compound & symmetry & case & theory & remark & result & measured \\
\hline
Mn$_2$Li$_5$Ga & #55 & fixed Mn$_2$Ag$_5$Ga cell & GGA-PBEsol & - & electronic DOS in a window of about ±0.4 eV centered on the Fermi energy 0.641 states/eV per atom; maximum site-projected spin moment 3.740 μ_B & - \\
La$_2$CoSn & #62 & - & HSE & - & electronic DOS in a window of about ±0.4 eV centered on the Fermi energy 0.507 states/eV per atom; spin polarisation in the vicinity of the Fermi level -7.41 %; maximum site-projected spin moment 1.727 μ_B & - \\
Ti$_3$ZrBi$_2$P$_2$ & #187 & 2.5 GPa & r²SCAN & - & electronic DOS in a window of about ±0.4 eV centered on the Fermi energy 0.469 states/eV per atom & - \\
Mo$_3$Pt$_{12}$Al & #123 & - & OFR2 & - & electronic DOS in a window of about ±0.4 eV centered on the Fermi energy 0.858 states/eV per atom; spin polarisation in the vicinity of the Fermi level 25.69 %; maximum site-projected spin moment 1.526 μ_B & - \\
Zr$_3$Pb$_3$C$_4$Ge$_2$ & #25 & - & HSE & - & electronic DOS in a window of about ±0.4 eV centered on the Fermi energy 0.308 states/eV per atom & - \\
PtTiNb$_2$S$_8$ & #156 & 1.5 GPa & HSE06+D3(BJ) & - & electronic DOS in a window of about ±0.4 eV centered on the Fermi energy 0.281 states/eV per atom & - \\
Be$_8$Ta$_3$Ti & #69 & - & HISS & - & electronic DOS in a window of about ±0.4 eV centered on the Fermi energy 0.249 states/eV per atom & - \\
USSe & #62 & uniaxial strain ∥ [100]: +1% & PBEsol+SOC & - & electronic DOS in a window of about ±0.4 eV centered on the Fermi energy 1.672 states/eV per atom; maximum site-projected spin moment 1.568 μ_B; highest atom-resolved orbital moment m$_L$ in absolute value 2.373 μ_B & - \\
Y$_3$Ag$_2$Al$_7$ & #166 & - & GGA-PBEsol & - & electronic DOS in a window of about ±0.4 eV centered on the Fermi energy 0.374 states/eV per atom & - \\
MgAgZn$_2$Te$_4$ & #40 & - & HSE & - & electronic DOS in a window of about ±0.4 eV centered on the Fermi energy 0.350 states/eV per atom & - \\
FeGe$_2$ & #123 & collinear AFM, moments changing sign from one (100) plane to the next & MS0 & - & electronic DOS in a window of about ±0.4 eV centered on the Fermi energy 0.356 states/eV per atom; maximum site-projected spin moment 1.057 μ_B; E − E$_{FM}$ (reference started ferromagnetic) 11.74 meV per Fe atom & FeGe2 (I4/mcm): ordered moment 1.2 μB (for Fe) \\
Sc$_4$ZrO & #15 & uniaxial strain ∥ [100]: +1.5% & r²SCAN & - & electronic DOS in a window of about ±0.4 eV centered on the Fermi energy 1.069 states/eV per atom; E$_{strain}$ 1.688 meV/atom; longitudinal stress in uniaxial tension (+) or compression (−) 1.819 GPa & - \\
In$_6$AlN$_3$As$_4$ & #160 & - & r²SCAN & - & electronic DOS in a window of about ±0.4 eV centered on the Fermi energy 0.299 states/eV per atom & - \\
Ta$_8$Nb$_2$Pd & #12 & uniaxial strain ∥ [010]: -1.6% & GGA-PBEsol & - & electronic DOS in a window of about ±0.4 eV centered on the Fermi energy 0.946 states/eV per atom; E$_{strain}$ 2.612 meV/atom; longitudinal stress in uniaxial tension (+) or compression (−) -2.859 GPa & - \\
ZrCoGe & #62 & uniaxial strain ∥ [010]: +2% & HSE & - & electronic DOS in a window of about ±0.4 eV centered on the Fermi energy 0.464 states/eV per atom; E$_{strain}$ 3.936 meV/atom; longitudinal stress in uniaxial tension (+) or compression (−) 4.287 GPa & - \\
double perovskite La2ZnIrO6 & - & at 2.5 GPa & GGA-PBEsol & - & electronic DOS in a window of about ±0.4 eV centered on the Fermi energy 0.529 states/eV per atom; spin polarisation in the vicinity of the Fermi level -28.92 %; maximum site-projected spin moment 0.512 μ_B & La2ZnIrO6 (monoclinic double perovskite, P21/c) at ambient pressure: ordered moment 0.87 μB (for Ir, 1.8 K, neutron powder diffraction) \\
MoReS$_2$Te$_2$ & #44 & biaxially strained by +1.6% in the (001) plane, cell otherwise fixed & rev-vdW-DF2 & - & electronic DOS in a window of about ±0.4 eV centered on the Fermi energy 0.449 states/eV per atom & - \\
RuBi$_2$O$_6$ & #12 & -1.6% equibiaxial strain in (100) & GGA-PBEsol & - & electronic DOS in a window of about ±0.4 eV centered on the Fermi energy 0.321 states/eV per atom; E$_{strain}$ 5.761 meV/atom; mean in-plane stress σ$_∥$ (positive = tensile) -4.215 GPa & - \\
EuHg & #221 & - & LDA (VWN) & - & electronic DOS in a window of about ±0.4 eV centered on the Fermi energy 2.923 states/eV per atom; spin polarisation in the vicinity of the Fermi level 80.40 %; maximum site-projected spin moment 6.753 μ_B & - \\
HgInGa$_4$Se$_8$ & #111 & -1% equibiaxial strain in (001) & r²SCAN & doubtful: the average over energy may be far from the value at the Fermi level itself, and can even change the other way & electronic DOS in a window of about ±0.4 eV centered on the Fermi energy 0.236 states/eV per atom & - \\
SnReS$_4$ & #51 & - & GGA-PBEsol & doubtful: the cells may differ in a second way, such as a distortion that only some of them made, so their differences needn't come from the stated change & electronic DOS in a window of about ±0.4 eV centered on the Fermi energy 0.374 states/eV per atom & - \\
Cu$_2$Al$_9$ & #14 & - & AM05 & - & electronic DOS in a window of about ±0.4 eV centered on the Fermi energy 0.341 states/eV per atom & - \\
Mg$_3$Y$_2$CuAu & #5 & Amm2 ordered phase & GGA-PBEsol & - & electronic DOS in a window of about ±0.4 eV centered on the Fermi energy 0.634 states/eV per atom & - \\
W$_4$SO$_7$ & #146 & - & GGA-PBEsol & - & electronic DOS in a window of about ±0.4 eV centered on the Fermi energy 0.489 states/eV per atom & - \\